According to HLE17, tetragonal SrPtSi2Ge [I4mm] has a computed electronic band gap of 0.00 eV.
According to PBEsol+DMFT, orthorhombic CrV2C [Cmcm] has a computed electronic band gap of 0.00 eV.
According to DFT-HSE06, trigonal Ni2TeSe6 [P-31m] has a computed electronic band gap of 0.00 eV.
According to DFT-HSE06, tetragonal Ta4W2TiAl [P4/mmm] (superlattice with 2/2 periodicity) has a computed electronic band gap of 0.00 eV.
At the DFT-PBEsol level, monoclinic TiWCoAg [Pm] shows a computed electronic band gap of 0.00 eV.
According to DFT (LDA), orthorhombic SrCuSi2 [Cmcm] has a computed electronic band gap of 0.00 eV.
According to HSE03, hexagonal Ni3Cd [P63/mmc] has a computed electronic band gap of 0.00 eV.
According to LDA (VWN), hexagonal Cu5Al [P-62m] has a computed electronic band gap of 0.00 eV.
At the HSEsol level, YSe2 [Immm] (remark: doubtful: the cell's symmetry or starting geometry may have kept it from a lower structure) shows a computed electronic band gap of 0.00 eV.
At the HSE12s level, tetragonal Co4Ni4N [I4/mmm] (superlattice with 1/1 periodicity) shows a computed electronic band gap of 0.00 eV.
At the DFT-HSE06 level, A15 V3Sn [Pm-3n] shows a computed electronic band gap of 0.00 eV. When it is measured, the band gap is 0 eV (a metal, no gap).
At the TASK level, trigonal Ni2TeSe3S3 [P-31m] (superlattice with 2/2 periodicity) shows a computed electronic band gap of 0.00 eV.
According to AM05, tetragonal Mg2Ag2AsP [P4/nmm] (superlattice with 2/2 periodicity) has a computed electronic band gap of 0.00 eV.
According to r²SCAN-L, trigonal Fe3Ni3C2 [P321] (superlattice with 1/1 periodicity) has a computed electronic band gap of 0.00 eV.
At the r²SCANh level, cubic RhSbS [P213] shows a computed electronic band gap of 1.59 eV.
According to DFT (LDA), monoclinic BaSrMg2O8 [C2] (superlattice with 2/2 periodicity) has a computed electronic band gap of 2.22 eV.